Simulation summary

Task: estimate the PBEsol result for BAl₃P₂As₂ in Cmm2 (remark: without LO-TO splitting).
Answer: top zone-centre optical mode 566 cm^-1

Q: What does PBEsol give for CsZn4P2As in P4/mmm?
A: The stiffness matrix element C44 is 21.72 GPa, the ν_VRH is 0.242, the vL (polycrystal) is 3.825 km/s, the S-wave velocity of the polycrystalline material is 2.230 km/s and the θD from elastic constants is 265.2 K.

Task: estimate the r2SCAN result for AlBNP in C2/m (remark: doubtful: it includes the strain energy of another functional's geometry).
Answer: E_form -0.74 eV per atom

Q: What does PET-OMat-S (machine-learned potential) give for AlB2-type WB2 in P6/mmm?
A: The bulk elastic modulus is 265 GPa.
Experimentally, WB2 (P63/mmc) has a bulk modulus of 349 GPa (powder, ultrasonic).

Q: What does r2SCAN give for Y₆AsBi₃Sb₂ in C2 (uniaxially strained by -1.5% along [100])?
A: The average DOS within approximately ±0.4 eV of the Fermi level is 0.128 states/eV per atom, the strain energy per atom is 1.772 meV per atom and the uniaxial stress (+ tensile, − compressive) is -1.251 GPa.

Task: estimate the r2SCAN+D3(BJ) result for Al₂SeS in P2₁/m (cell parameters taken from Ga₂SeS) (remark: doubtful).
Answer: ν_VRH 0.254

Task: estimate the PET-MAD-S 1.6 (machine-learned potential) result for Ba₂Rh₂Zn in C2/c.
Answer: bulk elastic modulus 59 GPa

Task: estimate the PBEsol result for Cu₂MnGeS₄ in I4̄2m (under biaxial strain of +1% in the (001) plane).
Answer: net spin moment 0.62 μB/atom

Q: What does r2SCAN+D3(BJ) give for Br in Cmce?
A: The lattice parameter along the a axis is 6.849 Å, the unit-cell parameter b is 4.190 Å, the c-axis length is 8.684 Å, the D_calc is 4.260 g/cm3, the average nearest-neighbor distance ⟨dNN⟩ is 2.354 Å and the d_min(Br–any atom) is 2.354 Å.
When it is measured, a = 6.726, b = 4.645, c = 8.702 Å (250 K, diffraction, on the paper's own axes) and the density is 4.05 g/cm³ (orthorhombic, 123 K).

Q: What does r2SCAN+SOC give for MnRh₂In in P4/mmm (under biaxial strain of -2% in the (001) plane)?
A: The average DOS within approximately ±0.2 eV of the Fermi level is 0.453 states/eV per atom, the largest on-site spin moment is 3.935 Bohr magnetons and the largest orbital moment magnitude on any atom is 0.015 Bohr magnetons.

Q: What does LDA give for TiS₂ in P6₃/mmc?
A: The atomic volume is 17.6 A^3/atom.
Measurements on TiS2 (C2/m) find a volume of 39.12 Å³/atom (diffraction).

Task: estimate the rev-vdW-DF2 result for TeSe₃O₈ in Pm.
Answer: atomic volume 14.4 A^3/atom

Q: What does PBEsol give for K₃MgZn₂P₃O₁₂ in C2?
A: The atomic volume is 16.0 A^3/atom.

Task: estimate the TASK result for La₂Pt₄InSn₃ in P4̄m2.
Answer: reflectance (589 nm) 48.63 %, refractive index n (λ = 589 nm) 2.200, k (589 nm) 2.625, refractive index n (λ = 193 nm) 1.659 and k (193 nm) 1.854

Q: What does SevenNet-l3i5 (machine-learned potential) give for BeCd₄Se₃Te₂ in Imm2?
A: The atomic volume is 29.6 A^3/atom.

Task: estimate the MACE-MPA-0 (machine-learned potential) result for Ni₂In₃ in P3̄m1.
Answer: E_form -0.17 eV per atom
Experimentally, Ni2In3 (P-3m1) has a formation enthalpy of -103.6 kJ/mol (298.15 K, experimental value quoted from Schmid).